With r2SCAN, we obtain for Ti$_5$VC$_5$ (No. 12) a volume of 10.7 Å³ per atom. Experimentally, NdMg5Ni (Cmcm) has a volume of 22.02 Å³/atom (293 K, diffraction). Calculations on NdMg$_5$Ni (No. 63) with r2SCAN yield a volume of 21.9 Å³ per atom. With r2SCAN, we obtain for ZnGa$_{14}$Al (No. 123) a volume of 17.4 Å³ per atom. Calculations on Mn$_{15}$Co$_4$Ga (No. 123) with r2SCAN yield a volume of 13.3 Å³ per atom. Calculations on GdMnBr (P-3m1) with r²SCAN+rVV10 yield a volume of 25.7 Å³ per atom. With r²SCAN+rVV10, we obtain for Nb$_2$PtSe$_2$S$_4$ (No. 12) a volume of 20.3 Å³ per atom. Calculations on Zr2RuPdBi2 (I-42d) with r2SCAN yield a volume of 22.3 Å³ per atom. Calculations on Tb2Ni2Sn (P4/mbm) with r2SCAN yield a volume of 19.7 Å³ per atom. Calculations on Ti5CuSn3 (P63/mcm) with r2SCAN yield a volume of 17.8 Å³ per atom. With r²SCAN+U, we obtain for PbCdNiF$_6$ (No. 163) a volume of 15.4 Å³ per atom. With r2SCAN, we obtain for CaPtAuAl2 (P4/nmm) a volume of 19.5 Å³ per atom. Calculations on Mg3VI8 (R-3m) with r²SCAN+U+rVV10 yield a volume of 33.9 Å³ per atom.